With SCAN, we obtain for Pb4C3Ge (R3m, no. 160) a density of electronic states g(E) within roughly 0.2 eV on either side of the Fermi level of 0.208 states/eV per atom.
With GGA-PBEsol, we obtain for Ti3VO8 (Cm, no. 8) (under biaxial strain of -1% in the (001) plane) a calculated Eg of 0.00 eV.
With MACE-MPA-0 (machine-learned potential), we obtain for MnFe2CuGe2 (P3m1, no. 156) a C44 of 31.28 GPa.
Calculations on TiFe6Si6 (P6/mmm, no. 191) with GGA-PBEsol (remark: doubtful: it includes the strain energy of another functional's geometry) yield an E_f of -0.56 eV atom⁻¹.
With r²SCAN, we obtain for WMo (R3, no. 146) (under biaxial strain of -3.6% in the (10-10) plane) a mean atomic volume of 15.5 Å³/atom.
In the lab, LiAlO2 (phase not stated) at ambient pressure shows a refractive index of 1.6223 (at 589 nm, middle principal value). With GGA-PBE, we obtain for α-LiAlO2 (under 3 GPa) a lowest optical-branch frequency at the BZ center (negative for an imaginary mode) of 255.1 cm-1, a direction-averaged optical dielectric constant of 3.091, a long-wavelength refractive index n∞ averaged over polarisation directions of 1.758 and an extraordinary minus ordinary refractive index of -0.057.
Calculations on GaB2N2P (Cm, no. 8) with PW91 (remark: doubtful) yield a hole conductivity effective mass (directional harmonic mean) of 0.495 m_0.
As measured, Ba2SiO4 (Pnma) has a = 7.507, b = 5.811, c = 10.22 Å (powder XRD, on the paper's own axes). As measured, Ba2SiO4 (Pnma) at ambient pressure has a density of 5.4 g/cm³. With GGA-PBEsol, we obtain for orthorhombic Ba2SiO4 (Pnma) (at 4 GPa) an a-axis length of 7.421 Å, a unit-cell edge length b of 5.670 Å, a unit-cell parameter c of 10.02 Å, a crystal density of 5.776 g/cm³, a ⟨dNN⟩ of 1.921 Å and a minimum distance from Ba to its nearest neighbors of 2.624 Å.
With rSCAN, we obtain for AgAsO2 (C2, no. 5) a calculated Eg of 2.56 eV.
As measured, Hf0.5Zr0.5O2 (alloy, Pca21) has a static permittivity of 36 (10 nm film, 1 kHz, zero bias, oxygen-rich (10 s ozone dose), ferroelectric, small-signal capacitance). Calculations on ZrHfO4 (I4_1/a, no. 88) with GGA-PBEsol yield a static εr of 55.3.
With HSE, we obtain for SrSc2TiO6 (Pmc21) a calculated minimum direct energy gap of 3.922 eV.
Calculations on SiO2 (Fddd, no. 70) with GGA-PBEsol yield a hole conductivity effective mass (directional harmonic mean) of 2.362 m_0.
With r²SCAN, we obtain for SrBiO3 (P2_1/c, no. 14) (biaxially strained by +4.5% in the (001) plane, cell otherwise fixed) an effective mass of electrons of 0.38 m_0.
Calculations on ScIr (Pm-3m) (on the lattice of LuIr) with r²SCAN (remark: without LO-TO splitting) yield a top zone-centre optical mode of 161 cm-1.
With PBE+D3(BJ), we obtain for LiGaSSe (P3m1, no. 156) (under biaxial strain of +1% in the (0001) plane) a density of electronic states g(E) within roughly 0.2 eV on either side of the Fermi level of 0.178 states/eV per atom, an energy difference ΔE with respect to the unstrained lattice of 0.656 meV/atom and a ⟨σ∥⟩ (tension positive) of 0.685 GPa.
With r²SCAN, we obtain for Zr2MoN3 (Immm, no. 71) (under 12 GPa) an a-axis length of 3.128 Å, a unit-cell edge length b of 4.456 Å, a unit-cell parameter c of 9.462 Å, a crystal density of 8.070 g/cm³, a ⟨dNN⟩ of 2.203 Å and an average Zr-site bond length (6 nearest neighbors) of 2.216 Å.
With GGA-PBEsol, we obtain for YAlO3 (P6_3/mmc, no. 194) (lattice fixed to that of InAlO3) a calculated Eg of 4.04 eV.
With DFT-LDA, we obtain for Al3As2Sb (Cm, no. 8) (remark: doubtful) a hole conductivity effective mass (directional harmonic mean) of 0.226 m_0.
Experiment gives P2Se5 (P21/c) a volume of 26.97 Å³/atom (295 K, diffraction). With GGA-PBEsol, we obtain for P2Se5 (Fdd2) a mean atomic volume of 28.2 Å³/atom.
With GGA-PBEsol, we obtain for MgZn7Te8 (Pm, no. 6) ([100] axis strained by +2.4%, remaining dimensions unchanged) an effective mass of electrons of 0.09 m_0.
In experiments on MgF2 (P42/mnm), the highest zone-centre phonon is 511.2 cm⁻¹ (rutile, single crystal, 300 K, Raman spectroscopy). Calculations on rutile MgF2 (P42/mnm) with GGA-PBEsol (remark: without LO-TO splitting) yield a top zone-centre optical mode of 507 cm-1.
With DFT-LDA, we obtain for WMoTe4 (P-6m2, no. 187) a mean atomic volume of 23.8 Å³/atom.
Calculations on K2TaSbO6 (P4/mmm, no. 123) with r²SCAN yield a crystal density of 6.302 g/cm³, a ⟨dNN⟩ of 2.149 Å, an a-axis length of 3.981 Å, a unit-cell parameter c of 7.928 Å and an average Sb-site bond length (6 nearest neighbors) of 1.986 Å.
Calculations on SiGe5N8 (Pm, no. 6) (under biaxial strain of +0.8% in the (001) plane) with r²SCAN yield a mean atomic volume of 12.1 Å³/atom.
In the lab, unstrained CdS (cubic, F-43m) shows a band gap of 2.5 eV (direct). Calculations on zinc-blende CdS (F-43m, no. 216) (under +4.5% shear between [001] and [110]) with HSEsol yield a calculated Eg of 1.94 eV.
With MACE-MPA-0 (machine-learned potential), we obtain for Cd2SSe (P3m1) (P3m1 order with 17% unlike pairs) a mean atomic volume of 28.2 Å³/atom.
With BLYP, we obtain for Nb4N (Pm-3m, no. 221) a mean atomic volume of 16.7 Å³/atom.
Experimentally, CuO (monoclinic (tenorite), C2/c) has a highest zone-centre phonon of 625 cm⁻¹ (powder, 300 K, Raman spectroscopy). Calculations on CuO (P42/mmc) with GGA-PBE (remark: without LO-TO splitting) yield a top zone-centre optical mode of 521 cm-1.
Calculations on ScYAlN3 (P3m1) with PET-MAD-S 1.6 (machine-learned potential) yield a mean atomic volume of 11.4 Å³/atom.
Calculations on Au2VCS (P-6m2, no. 187) with BLYP (remark: without LO-TO splitting) yield a top zone-centre optical mode of 683 cm-1.
Measurements on BaZrO3 (Pm-3m) find a smallest direct gap of 4.86 eV (cubic perovskite, UV-visible transmittance). With HSE06@PBE, we obtain for cubic BaZrO3 (relaxed from P4mm) a calculated minimum direct energy gap of 5.296 eV.
Experimentally, HfN (Fm-3m) has a volume of 11.53 Å³/atom (diffraction). Calculations on HfN (P6_3/mmc, no. 194) with PET-MAD-S 1.6 (machine-learned potential) yield a mean atomic volume of 11.5 Å³/atom.